Computed values

Ca2AgIn [No. 225]
functional: HSE12s
remark: without LO-TO splitting
ω_max(Γ): 182 cm⁻¹

CdHgZn6S8 [No. 156]
functional: r²SCAN
remark: without LO-TO splitting
ω_max(Γ): 346 cm⁻¹

chalcopyrite-type ZnSiP2
functional: r2SCAN+D3(BJ)-ATM
remark: without LO-TO splitting
ω_max(Γ): 495 cm⁻¹
experiment: highest zone-centre phonon = 494 cm⁻¹ (optical phonon spectroscopy)

MgPO3 [No. 148]
functional: SevenNet-0 (machine-learned potential)
remark: without LO-TO splitting
ω_max(Γ): 633 cm⁻¹

IrRhCdGa [No. 216]
functional: GGA-PBEsol
remark: without LO-TO splitting
ω_max(Γ): 215 cm⁻¹

SrK2SiS3Se [No. 1]
functional: PET-MAD-S 1.6 (machine-learned potential)
remark: without LO-TO splitting
ω_max(Γ): 514 cm⁻¹

InGa2AsSb2 [No. 156], -4.5% (10-10) biaxial strain
functional: GGA-PBEsol
remark: without LO-TO splitting
ω_max(Γ): 231 cm⁻¹

NiGeF6 [No. 148]
functional: GGA-PBEsol
remark: without LO-TO splitting
ω_max(Γ): 619 cm⁻¹